Task: estimate the WC result for the (110) surface of Ta2WMn (space group P4/mmm) (6.6 Å film).
Answer: electronic density of states near the Fermi level (within about 0.2 eV) 1.049 states/eV per atom, degree of spin polarisation around EF -4.81 % and largest atomic spin magnetic moment 1.353 μB

Q: What does hybrid DFT (HSE06) give for triclinic Na2Ba2UO2S4 (space group P-1, #2)?
A: The computed widest gap in the density of states around EF is 2.592 eV and the computed highest occupied to lowest unoccupied eigenvalue gap is 2.592 eV.

Q: What does DFT-LDA give for monoclinic Pt2ZnAu (space group C2/c, #15) (remark: doubtful: it includes the strain energy of another functional's geometry)?
A: The ΔHf is -0.19 eV atom⁻¹.

Task: estimate the DFT-LDA result for the neutral Cu interstitial in monoclinic ordered In0.4Ga0.6As0.8Sb0.2 (space group Cm, #8) (30-atom cell, chemical potentials of the pure elements) (remark: doubtful: it includes the strain energy of another functional's geometry).
Answer: E_f 1.44 eV

Q: What does hybrid DFT (HSE06) give for neutral antisite C on the Cr sublattice (site 2 of 2) in trigonal MoCrC2 (space group P-3m1, #164) (32-atom cell, chemical potentials of the pure elements) (remark: doubtful: it includes the strain energy of another functional's geometry)?
A: The E_f is 5.33 eV.

Task: estimate the DFT (r2SCAN) result for triclinic Cs2SnPbSe6 (space group P1, #1) (remark: doubtful: the cell and its end members may not have kept one structure).
Answer: ΔE_mix vs. P-1 CsSnSe3 and P-1 CsPbSe3 18.91 meV atom⁻¹

Q: What does DFT (PBEsol) give for the orthorhombic MgAuAg3(110) surface (space group Cmcm, #63) (film 7.9 angstroms in thickness)?
A: The surface energy per unit area is 1.26 J m-2.

Task: estimate the HISS result for SrTaNO2 (space group P4mm).
Answer: computed widest gap in the density of states around EF 3.327 eV and computed highest occupied to lowest unoccupied eigenvalue gap 3.327 eV
Experiment gives SrTaNO2 (I4/mcm) a band gap of 2.1 eV.

Q: What does DFT (r2SCAN) give for the (001) surface of Ga2Al3N5 (space group I4/mmm) (10.3 Å film)?
A: The surface energy per unit area is 1.57 J m-2.

Task: estimate the DFT (r2SCAN) result for the neutral In vacancy in tetragonal BaAuIn2Ge (space group I4mm, #107) (25 atoms per supercell).
Answer: electronic density of states near the Fermi level (within about 0.4 eV) 0.325 states/eV per atom

Task: estimate the hybrid DFT (HSE06) result for the neutral As self-interstitial in monoclinic In6PAs2Sb3 (space group Cm, #8) (24 atoms per supercell) (remark: doubtful: the moment doesn't fit the electron count, so bands are partly filled on this k-mesh).
Answer: computed highest occupied to lowest unoccupied eigenvalue gap 0.000 eV, total spin moment ms of the cell 0.500 μB and largest atomic spin magnetic moment 0.234 μB

Task: estimate the DFT (PBEsol) result for an O-for-N substitution in cubic UN2 (space group Fm-3m, #225) (substitution level 1/32) (remark: doubtful).
Answer: energy of substitution -2.97 eV

Q: What does hybrid DFT (HSE06) give for a Sc-for-Ta substitution in tetragonal TaW3 (space group P4/mmm, #123) (substitution level 1/8)?
A: The energy of substitution is 1.76 eV.

Task: estimate the DFT (r2SCAN) result for SrPb3 (space group Pm-3m).
Answer: mean atomic volume 31.4 A^3/atom
As measured, SrPb3 (P4/mmm) has a volume of 30.84 Å³/atom (diffraction).

Task: estimate the DFT (r2SCAN) result for trigonal Sc3HfC2Sb2 (space group P3m1, #156).
Answer: electronic density of states near the Fermi level (within about 0.2 eV) 0.462 states/eV per atom

Task: estimate the DFT (PBEsol) result for a Co-for-Fe substitution in tetragonal Zr4FeNi (space group I422, #97) (substitution level 1/4).
Answer: energy of substitution -0.40 eV

Task: estimate the PET-OMat-S (machine-learned potential) result for tetragonal LaSnSe (space group P4/nmm, #129) (remark: without LO-TO splitting).
Answer: highest phonon wavenumber at q = 0 (without LO–TO splitting) 151 cm-1

Task: estimate the hybrid DFT (HSE06) result for the neutral Ti vacancy (13-fold site) in hexagonal Ti6IrGe2 (space group P-62m, #189) (27 atoms per supercell).
Answer: electronic density of states near the Fermi level (within about 0.4 eV) 0.737 states/eV per atom

Task: estimate the r²SCANh result for Re substituting for Mg in akimotoite (MgSiO3) (space group R-3) (1 in 14).
Answer: computed widest gap in the density of states around EF 3.549 eV, computed highest occupied to lowest unoccupied eigenvalue gap 1.888 eV and total spin moment ms of the cell 1 μB
In the lab, undoped MgSiO3 (enstatite, Pbca) shows a band gap of 8.8 eV (300 K, normal-incidence specular reflectance).

Q: What does DFT (r2SCAN) give for a Bi-for-Sn substitution (site 2 of 2) in rhombohedral CuGaSn2O6 (space group R3, #146) (substitution level 1/8)?
A: The lattice constant a is 5.352 Å, the c-axis lattice parameter is 13.99 Å, the mean dopant–neighbour distance over the 6 closest atoms is 2.326 Å and the change in average atomic volume is 2.417 %.

Task: estimate the DFT (r2SCAN) result for tetragonal Sr2Rh4AgSn3 (space group P-4m2, #115).
Answer: lattice constant a 4.466 Å and c-axis lattice parameter 10.92 Å

Task: estimate the DFT (r2SCAN) result for tetragonal TaNb2Mn3 (space group P4/mmm, #123).
Answer: electronic density of states near the Fermi level (within about 0.2 eV) 0.282 states/eV per atom

Q: What does r²SCAN+D3(BJ) give for a Hf-for-Ta substitution in wolframite-type ScTaO4 (12.5% Hf doping)?
A: The total spin moment ms of the cell is 1 μB and the largest atomic spin magnetic moment is 0.180 μB.

Task: estimate the DFT (PBEsol) result for a Ga-for-Ni substitution in tetragonal Ti2Pt2NiCuAl2 (space group P-4m2, #115) (substitution level 1/4).
Answer: energy of substitution 0.57 eV